First-principles data

When NbWS2Se2 (space group P3m1) (-2.4% biaxial strain in the (0001) plane) is calculated with GGA-PBE, the DOS near EF (about ±0.2 eV) is 0.455 states/eV per atom.

We ran GGA-PBEsol on copper and found that its DOS near EF (about ±0.2 eV) is 0.298 states/eV per atom and its Fermi-surface average of vF is 10.86 10⁵ m/s.

We ran r²SCAN on Cu₂AlGaO₄ (space group Imm2, orthorhombic) ((001) biaxial strain, ε = -1%) (remark: doubtful) and found that its directional harmonic mean hole mass ⟨1/mh*⟩⁻¹ is 2.176 m_0.

When Ba2TiSnO6 (space group P4/mmm) (+2% biaxial strain in the (001) plane) is calculated with r²SCAN, the strain energy is 9.903 meV atom⁻¹ and the ⟨σ∥⟩ (tension positive) is 6.019 GPa.

When InP (F-43m) is measured, the highest zone-centre phonon is 304 cm⁻¹ (at room temperature, by Raman scattering, on a single crystal). We ran revPBE on wurtzite indium monophosphide (space group P6₃mc, hexagonal) (under uniaxial strain of +3% in the [0001] direction) (remark: without LO-TO splitting) and found that its highest phonon wavenumber at q = 0 (without LO–TO splitting) is 293 cm⁻¹.

When Hf3RuN2 (space group Cc) is calculated with r²SCAN+D3(BJ)-ATM, the DOS near EF (about ±0.4 eV) is 0.484 states/eV per atom.

We ran SevenNet-l3i5 (machine-learned potential) on Cd₄SSeTe₂ (space group P3m1, trigonal) (P3m1 atomic arrangement with 10% mixed pairs) and found that its mean atomic volume is 32 Å³/atom.

When NbCr₂O₆ (space group Aea2, orthorhombic) is calculated with r²SCAN, the net magnetization is 0.6 μB/atom.

When NiO2 (space group Fd-3m) is calculated with GGA-PBE, the mean atomic volume is 11 Å³/atom.

We ran RPBE on CSiO₄ (space group P3̄m1, trigonal) and found that its formation enthalpy is -1.3 eV per atom.

Measurements on unstrained InF3 (R-3c) find a band gap of 8.2 eV. When indium trifluoride (space group Pm3̄m, cubic) ((001) biaxial strain, ε = -2.4%) is calculated with HSE06@PBE, the calculated energy gap is 6.2 eV.

When AuAg2CuIn (space group R3m) (at 4 GPa) is calculated with DFT-LDA (remark: doubtful), the DOS near EF (about ±0.2 eV) is 0.259 states/eV per atom.

We ran PBE+U on EuRh₂SiP (space group I4/mmm, tetragonal) and found that its mean atomic volume is 17 Å³/atom.

When ScZrMnCo (space group P4mm, tetragonal) is calculated with DFT-LDA, the mean atomic volume is 15 Å³/atom.

Experiment gives PbSe (Fm-3m) a smallest direct gap of 0.29 eV (rocksalt, 300 K). We ran GGA-PBEsol on rock-salt lead monoselenide (space group Fm3̄m, cubic) and found that its calculated minimum vertical band gap is 0.167 eV.

When Li₃Cr₂Zn₃ (space group P4mm, tetragonal) is calculated with GGA-PBE, the mean atomic volume is 16 Å³/atom.

When WRuO₄ (space group Pmmm, orthorhombic) is calculated with GGA-PBEsol (remark: doubtful: it includes the strain energy of another functional's geometry), the formation enthalpy is -1.5 eV per atom.

When ordered Ge₀.₇₅Si₀.₂₅O₂ (space group C2, monoclinic) ((010) biaxial strain, ε = +0.8%) is calculated with GGA-PBE, the CBM effective mass is 0.53 m_0.

We ran r²SCAN on BaAl2ZrO6 (space group P4/mmm) and found that its calculated energy gap is 2.1 eV.

When LiCrAs₂O₇ (space group C2, monoclinic) is calculated with r²SCAN, the largest local spin magnetic moment μ_spin is 2.850 Bohr magnetons.

We ran SevenNet-l3i5 (machine-learned potential) on Ge₂ZrNbO₆ (space group Amm2, orthorhombic) and found that its mean atomic volume is 14 Å³/atom.

We ran PET-OMat-S+D3(BJ) (machine-learned potential) on ordered AlAs₀.₅Sb₀.₅ (space group P3m1, trigonal) and found that its mean atomic volume is 26 Å³/atom.

Measurements on unstrained FeP (MnP-type orthorhombic, helimagnetic, Pnma) find an ordered moment of 0.37 μB (for Fe, neutron diffraction). We ran GGA-PBEsol on murashkoite (iron(III) phosphide) ((001) biaxial strain, ε = +1.5%) and found that its largest local spin magnetic moment μ_spin is 0.601 Bohr magnetons, its strain energy is 6.370 meV atom⁻¹ and its ⟨σ∥⟩ (tension positive) is 6.033 GPa.

When Zn₂HgSeTe₂ (space group I4̄m2, tetragonal) is calculated with r²SCAN (remark: without LO-TO splitting), the highest phonon wavenumber at q = 0 (without LO–TO splitting) is 188 cm⁻¹.

We ran GGA-PBE on SrPb3 (space group Pm-3m) (remark: doubtful) and found that its DOS near EF (about ±0.2 eV) is 0.484 states/eV per atom and its Fermi-surface average of vF is 4.696 10⁵ m/s.

We ran DFT-LDA on ZnMnSeTe (space group R3̄m, rhombohedral) (ferromagnetic order) and found that its unit cell dimension a is 3.657 Å, its unit-cell parameter c is 39.32 Å, its volumetric mass density is 7.151 g cm⁻³ and its average distance from each atom to its closest neighbor is 2.601 Å.

We ran GGA-PBEsol on Al₂ScInN₄ (space group P2/m, monoclinic) (uniaxial [001] strain of +2.4%, laterally clamped) and found that its calculated energy gap is 1.7 eV.

We ran PET-OMat-S (machine-learned potential) on MgNi3O4 (space group R-3m) (-1.2% biaxial strain in the (11-20) plane) and found that its mean atomic volume is 9 Å³/atom.

We ran rVV10 on VMoSTe₃ (space group P3m1, trigonal) and found that its volumetric mass density is 6.381 g cm⁻³, its average distance from each atom to its closest neighbor is 2.650 Å, its unit cell dimension a is 3.519 Å, its unit-cell parameter c is 13.63 Å and its mean distance between the vanadium site and the 6 closest atoms is 2.714 Å.

When ordered Sc₀.₅In₀.₅N (space group P4/nmm, tetragonal) is calculated with GGA-PBE, the bulk modulus B0 is 177 GPa.

We ran TPSS on CoPd3Ni2 (space group Amm2) (remark: doubtful: it includes the strain energy of another functional's geometry) and found that its formation enthalpy is 0.1 eV per atom.

We ran SevenNet-0 (machine-learned potential) on cubic Ca₃PCl₃ and found that its formation enthalpy is -2.1 eV per atom.